Calculated properties

We ran PBE0@PBE on ordered GaSe0.25S0.75 (P3m1) (-2.4% biaxial strain in the (0001) plane, other dimensions held) and found that its theoretical smallest direct gap is 3.523 eV.
We ran r2SCAN meta-GGA on nickel subsulfide (R32) (+3% biaxial strain in the (0001) plane) (remark: without LO-TO splitting) and found that its highest zone-center phonon is 326 cm-1. In experiments on unstrained Ni3S2 (R32), the highest zone-centre phonon is 351 cm⁻¹ (Raman).
When B4N3P (Cm) (+0.75% biaxial strain in the (001) plane) is calculated with r2SCAN meta-GGA, the volume is 7.4 Å³/atom.
We ran DFT (PBE) on Al2Ni6Er3 (Im-3m) and found that its volume is 15.8 Å³/atom.
We ran DFT (PBEsol) on lanthanum niobate (P-4m2) (remark: doubtful) and found that its electron effective mass is 0.65 m_e.
When NbV3C4 (P4/mmm) is calculated with DFT (PBE), the density of states within about 0.2 eV of the Fermi level is 0.555 states/eV per atom.
We ran DFT (PBEsol) on CuLi2TeS3I (Cm) (+2% biaxial strain in the (010) plane) and found that its electron effective mass is 0.39 m_e.
We ran DFT (PBEsol) on cubic lead titanate (started as Pm-3m) and found that its density is 8.345 g/cm³, its mean distance to the nearest neighbour is 2.123 Å, its lattice constant a is 3.921 Å and its shortest distance from Pb to another atom is 2.773 Å. Measurements on PbTiO3 (Pm-3m) find a = 3.97 Å (cubic). Measurements on PbTiO3 (P4mm) find a density of 7.96 g/cm³.
We ran r2SCAN meta-GGA on diamond cubic Si (Fd-3m) and found that its shear modulus (Hill average) is 69.40 GPa, its Young's modulus (Hill average) is 168.4 GPa, its elastic constant C11 is 169.4 GPa, its elastic constant C12 is 62.31 GPa and its elastic constant C44 is 82.56 GPa. When Si (Fd-3m) is measured, the shear modulus is 66.2 GPa, the Young's modulus is 161 GPa (polycrystal), the C11 is 167.4 GPa (single crystal, 298 K), the C12 is 65 GPa (cubic, single crystal) and the C44 is 79.56 GPa (cubic, single crystal).
When sphalerite zinc selenide (-1.2% uniaxial strain along [110]) is calculated with Stillinger-Weber (force field), the energy relative to the unstrained cell is 0.729 meV/atom and the uniaxial stress, positive in tension is -0.811 GPa.
We ran DFT (PBEsol) on ordered RuGe0.5Si0.5 (P4/mmm) (+1% biaxial strain in the (110) plane) (remark: doubtful) and found that its mean Fermi velocity is 7.612 10⁵ m/s.
We ran r2SCAN meta-GGA on AlScLa2O6 (C2/m) and found that its lattice constant a is 9.580 Å, its lattice constant b is 5.528 Å, its lattice constant c is 5.578 Å, its density is 6.128 g/cm³, its mean distance to the nearest neighbour is 2.025 Å and its β of the conventional cell is 125.1 °.
We ran PBE+D3(BJ) on ordered InSe0.75S0.25 (P3m1) and found that its elastic constant C13 is 11.86 GPa, its elastic constant C33 is 37.64 GPa and its elastic constant C44 is 7.52 GPa.
We ran DFT (PBE) on AlAuSe2 (P3m1) and found that its density of states within about 0.2 eV of the Fermi level is 0.234 states/eV per atom and its mean Fermi velocity is 2.798 10⁵ m/s.
When β1-NiZn (P4/mmm) is calculated with DFT (PBE), the formation energy is -0.25 eV/atom.
When ordered GaTe0.5Se0.5 (R3m) (-2.25% biaxial strain in the (0001) plane, other dimensions held) is calculated with HSE06@PBE, the theoretical band gap is 0.94 eV. As measured, GaTe0.5Se0.5 (alloy, monoclinic, C2/m) has a band gap of 1.8 eV (nanostructure, photoluminescence).
When CoRh (P-3m1) is calculated with PW91, the formation energy is 0.07 eV/atom.
When Al2GaScN4 (Pm) is calculated with DFT (PBEsol), the shortest distance from Al to its first shell of neighbours is 1.879 Å and the longest distance from Al to its first shell of neighbours is 1.943 Å.
When ordered Ga0.5Al0.5P (Pmc21) is calculated with PBE+SOC, the hole mass (harmonic mean over directions) is 0.386 m_e.
When TaBiPb2O6 (Amm2) is calculated with r2SCAN meta-GGA, the volume is 16.9 Å³/atom.
When rhodochrosite (manganese carbonate) (-1.5% biaxial strain in the (10-10) plane, other dimensions held) is calculated with r2SCAN meta-GGA, the mean distance to the nearest neighbour is 1.461 Å, the shortest distance from C to its first shell of neighbours is 1.289 Å and the longest distance from C to its first shell of neighbours is 1.289 Å.
We ran TPSS on GaAgSSe (P3m1) and found that its density of states within about 0.2 eV of the Fermi level is 0.392 states/eV per atom.
We ran r2SCAN meta-GGA on In6As5N (P31m) and found that its formation energy is -0.29 eV/atom.
We ran DFT (PBE) on Al5P4As (R3m) and found that its electron effective mass is 0.33 m_e.